Simulation summary

We ran HSEsol on TaScBa2O6 (space group P4/mmm) and found that its calculated maximum gap around the Fermi energy is 2.375 eV and its calculated energy gap between occupied and unoccupied states is 2.375 eV. Experimentally, TaScBa2O6 (Fm-3m) has a band gap of 4.66 eV (powder, diffuse reflectance).

We ran PET-OMat-S (machine-learned potential) on Hf substituting for W (next to 10 Si) in W3MoGeSi7 (space group Amm2) (1 in 6) and found that its ΔE_sub is 0.32 eV.

We ran PBEsol on WTa (space group Cmmm) and found that its enthalpy of formation is -0.06 eV/atom.

We ran PBEsol on Cl_Br in Cu2SeBr (space group R3m) (1 of 7 replaced) and found that its electronic DOS in a window of about ±0.4 eV centered on the Fermi energy is 0.513 states/eV per atom.

We ran LDA on GeSi2N4 (space group Pm) (remark: doubtful: it includes the strain energy of another functional's geometry) and found that its enthalpy of formation is -1.02 eV/atom.

When rock-salt PbTe (space group Fm-3m) is calculated with r2SCAN, the unit cell dimension a is 6.536 Å. When PbTe (Fm-3m) is measured, a = 6.45 Å (cubic NaCl type, 300 K).

When a (100)-oriented ordered Ta0.5Nb0.5N surface (space group Imm2) (7.3 Å slab) is calculated with PBEsol, the electronic DOS in a window of about ±0.2 eV centered on the Fermi energy is 0.508 states/eV per atom.

When a (010) film of Cd2SnO4 (about 10 Å thick, with Mg for the outermost Cd) is calculated with PBEsol, the conduction band minimum below the vacuum level is 5.14 eV.

We ran PBEsol on Ga3In3Sb2As4 (space group Cm) and found that its enthalpy of formation is -0.16 eV/atom.

When a neutral In-on-Zn antisite in InGaZnO4 (space group R3m) (28-atom cell, from the pure elements) is calculated with MACE-MPA-0 (machine-learned potential), the formation energy E_f is 0.27 eV.

When Ca_Cu (q = 0) in infinite-layer CuCaO2 (simulation box of 32 atoms) is calculated with PBE, the mean outward relaxation of the nearest neighbours around the defect is 0.108 Å and the maximum change in position of a host atom is 0.157 Å.

We ran optB88-vdW on a (11-20)-oriented surface of lanthanum yttrium oxide (LaYO3) (space group P3m1) (5.7 Å slab) (remark: doubtful: it includes the strain energy of another functional's geometry) and found that its surface energy per unit area is 1.47 J/m^2.

We ran PBEsol on WN (space group P63mc) and found that its electronic DOS in a window of about ±0.4 eV centered on the Fermi energy is 0.656 states/eV per atom.

When alpha-PbO2-type tin dioxide (space group Pbcn) is calculated with HSE06@PBE, the calculated Eg is 3.13 eV. Experimentally, SnO2 (Pbcn) has a band gap of 3.74 eV (film, optical transmission).

When the (101) surface of CuAl2-type CrSb2 (space group I4/mcm) (10.8 Å film) is calculated with PBE, the electronic DOS in a window of about ±0.2 eV centered on the Fermi energy is 0.764 states/eV per atom, the spin polarization ratio near the Fermi energy is 10.75 % and the maximum local spin moment is 2.715 μB.

When Zr substituting for Nb in C11b NbSi2 (space group I4/mmm) (1 in 9) is calculated with PBE (remark: doubtful: it includes the strain energy of another functional's geometry), the ΔE_sub is 0.43 eV.

When B_i (q = 0) in Al2Ru3Nb (space group Cmmm) (24-atom supercell, elemental reference states) is calculated with PET-OMAD-S (machine-learned potential), the formation energy E_f is 1.60 eV.

We ran rVV10 on a (110) film of AlAs (about 8 Å thick, with Sb for the outermost As) and found that its ionization energy is 4.79 eV.

When NiSi (space group Pmmn) is calculated with PBEsol, the enthalpy of formation is -0.54 eV/atom. In the lab, NiSi (Pnma) shows a formation enthalpy of -85.3 kJ/mol (298 K).

When RbTiPBr2 (space group P-6m2) is calculated with r2SCAN, the calculated Eg is 0.00 eV.

When a (101)-oriented L10 FeNi surface (space group P4/mmm) (12.3 Å slab) is calculated with PBE, the average nearest-neighbour interatomic distance is 2.486 Å, the film thickness t from the outermost nuclear positions is 10.23 Å and the minimum nearest-neighbour distance is 2.475 Å.

We ran r2SCAN on the (010) surface of HfZrO4 (space group Pc) (5.2 Å film) and found that its calculated Eg is 4.42 eV.

When H_i (q = 0) in alpha-potassium hydrogen difluoride (space group I4/mcm) (simulation box of 32 atoms) is calculated with AM05 (remark: doubtful: the cell's symmetry or starting geometry may have kept it from a lower structure), the calculated maximum gap around the Fermi energy is 6.911 eV and the calculated energy gap between occupied and unoccupied states is 0.000 eV.

We ran TPSS on a neutral Si vacancy in Mn2FeSi (space group Fm-3m) (32-atom cell) (remark: not the ground state) and found that its electronic DOS in a window of about ±0.4 eV centered on the Fermi energy is 0.941 states/eV per atom, its spin polarization ratio near the Fermi energy is 9.91 %, its net spin magnetic moment per cell is 22.43 μB and its maximum local spin moment is 1.918 μB.

When a (101)-oriented surface of rutile (titanium dioxide) (7.5 Å slab) is calculated with HSE06, the calculated Eg is 3.34 eV. When bulk TiO2 (rutile, P42/mnm) is measured, the band gap is 3.0 eV (bulk).

We ran PBE on the (11-20) surface of InBP2 (space group P3m1) (3.7 Å film) and found that its average nearest-neighbour interatomic distance is 2.041 Å, its film thickness t from the outermost nuclear positions is 2.651 Å and its minimum nearest-neighbour distance is 1.881 Å.

We ran PBEsol on a (11-20)-oriented ordered Ga0.5Al0.5N surface (space group P3m1) (6.3 Å slab) and found that its surface energy per unit area is 2.12 J/m^2.

When a (111)-oriented surface of silicon (Si) (6.3-Å-thick slab passivated with hydrogen) is calculated with r2SCAN, the ionization energy is 5.10 eV.

When ordered TaAs0.5P0.5 (space group Imm2) is calculated with PBE, the electronic DOS in a window of about ±0.4 eV centered on the Fermi energy is 0.191 states/eV per atom.

When a (110)-oriented GeCSi4 surface (space group P-1) (13.8 Å slab) is calculated with PET-OMAD-S (machine-learned potential), the surface energy per unit area is 1.81 J/m^2.

When a (010)-oriented GaAlIn4As6 surface (space group Cm) (12.6 Å slab) is calculated with PBEsol, the ionization energy is 4.87 eV.

We ran PBEsol on Hf3ZrSi4C8 (space group Cm) and found that its enthalpy of formation is -0.07 eV/atom.